Crystal, Symmetry, Case, Theory, Remark, Result, experiment
NiPtFe2, I4/mmm, -, DFT (PBEsol), -, total magnetic moment per atom 1.60 μ_B/atom, -
ZrAl2CaO6, P4/mmm, -, HSE06@PBE, -, calculated lowest direct bandgap 4.390 eV, -
rhombohedral AlLaO3, R-3c, +1.6% (0001) biaxial strain, DFT (PBE), -, strain energy per atom 6.793 meV atom⁻¹; mean biaxial stress (tension positive) 6.271 GPa, -
InAuTeSe, R3m, -, r2SCAN meta-GGA, -, average volume per atom 24.5 Å^3/atom, -
TiSi2-type Al2Ru, -, +2% uniaxial deformation along [100], DFT (PBEsol), -, lowest zone-center optical phonon frequency (negative if imaginary) 118.2 cm^-1, -
AlY2BN4, Cm, -, PET-OMAD-S (machine-learned potential), -, average volume per atom 12.9 Å^3/atom, -
purple plague (Al2Au), Fm-3m, -, DFT (PBE), -, average volume per atom 18.5 Å^3/atom, volume = 18.00 Å³/atom (diffraction)
Ga3Al3As5Sb, P3m1, -, PET-OMat-S (machine-learned potential), -, B_0 61 GPa, -
Ge3Si, P-4m2, -3% (100) biaxial strain, PET-MAD-S 1.6 (machine-learned potential), without LO-TO splitting, highest phonon wavenumber at q = 0 (without LO–TO splitting) 420 cm^-1, -
MoSe2, -, "atomically thin sheet, in-plane strain: +0.75%, biaxial", MS2, -, hole effective mass (harmonic mean over directions) 0.593 m0; strain energy per atom 1.299 meV atom⁻¹; mean normal membrane stress (tension positive) 1.042 N/m, -
rutile MoO2, P42/mnm, on the lattice of PtO2, DFT (PBEsol), -, calculated energy gap 0.00 eV, -
Na2PdMnF7, Imma, -, PBE+U, -, highest spin moment of any atom 4.480 μB, -
Ga2In2SSe3, P3m1, -3% uniaxial deformation along [11-20], GW (G₀W₀@PBEsol), -, calculated energy gap 1.36 eV, -
Sr2HfTiO6, P4/mmm, -, DFT-LDA, -, electron band mass 0.60 m0, -
SnNiAg, I4/mmm, -, DFT (PBEsol), -, lowest zone-center optical phonon frequency (negative if imaginary) 78.87 cm^-1, -
YScO3, R32, -, r2SCAN+rVV10, doubtful: it includes the strain energy of another functional's geometry, E_form -3.90 eV per atom, -